DFT results

Calculations on SnC2 (space group Pa-3) with DFT (PBEsol) yield a B0 of 97 GPa.

Calculations on YCo3O6 (space group P21/c) with hybrid DFT (HSE06) yield a theoretical bandgap energy of 3.50 eV.

With DFT (r2SCAN), we obtain for Ba3Pd2S (space group Pmmn) a magnetization M of 0.00 μ_B/atom.

Calculations on Au3Hg (space group Pm-3m) with DFT (r2SCAN) yield a density of 17.85 g/cm3, an energy relative to the most stable decomposition products of 50 meV atom⁻¹, a cohesive energy per atom of 2.62 eV per atom and a total DOS at the Fermi energy of 0.30 per eV per atom.

With DFT (r2SCAN), we obtain for Li2CaAg4 (space group I4/mmm) a density of 6.01 g/cm3, an energy relative to the most stable decomposition products of 9 meV atom⁻¹, a cohesive energy per atom of 2.60 eV per atom and a total DOS at the Fermi energy of 0.34 per eV per atom.

Calculations on PaTcGe (space group P-62m) with DFT (r2SCAN) yield a formation energy of -0.49 eV per atom.

Calculations on MnVO4 (space group P-1) with r2SCAN+U yield a formation energy of -2.19 eV per atom.

With r2SCAN, Reuss's bound at 300 K, we obtain for hexagonal diamond elemental silicon (space group P63/mmc) a bulk modulus (Reuss bound) at room temperature calculated with r²SCAN of 95.0 GPa. Experiment gives Si (cubic diamond, Fd-3m) a bulk modulus of 98 GPa (298 K).

With an optimally tuned hybrid with spin-orbit coupling, we obtain for trigonal lithium metaniobate a theoretical bandgap energy of 5.45 eV. As measured, it has a band gap of 3.97 eV (optical absorption edge).

With hybrid DFT (HSE06), we obtain for ZrSe2S (space group P21/m) (carriers: both) a smallest principal electron effective mass (HSE06) of 0.10 m0, a maximum eigenvalue of the electron effective mass tensor at the HSE06 level of 3.65 m0, an n-type DOS effective mass md* at the HSE06 level of 0.93 m0, an assured electron DOS mass mde calculated with the HSE06 hybrid functional of 0.93 m0, a HSE06 Fermi surface complexity factor for electrons of 5.6 and an assured electron Fermi-surface complexity factor Nv*K* at the HSE06 level of 5.6.

Calculations on NaCa3Nb4O12 (space group Pm) with r2SCAN, from the optical spectrum yield a plasma frequency ωp of the free electrons of 3.86 eV.

Calculations on T′-La2PdO4 with DFT (r2SCAN) yield a V/N of 14.9 Å³ per atom. Experimentally, it has a volume of 14.82 Å³/atom (diffraction).

With DFT (r2SCAN), we obtain for Be4AlPSe4(110) (space group Cmc21) an ionization potential (IP) of 6.07 eV.

Calculations on ZrSiO (space group P4/nmm) with DFT (r2SCAN) yield a B0 of 184 GPa.

Calculations on tricalcium dinitride(010) (space group Pbca) with DFT (r2SCAN) yield a surface formation energy of 0.92 J m⁻².

Calculations on OsSn2 (space group Cmce) with DFT (r2SCAN) yield a shear modulus G of 54 GPa and a Young's modulus E of 142 GPa.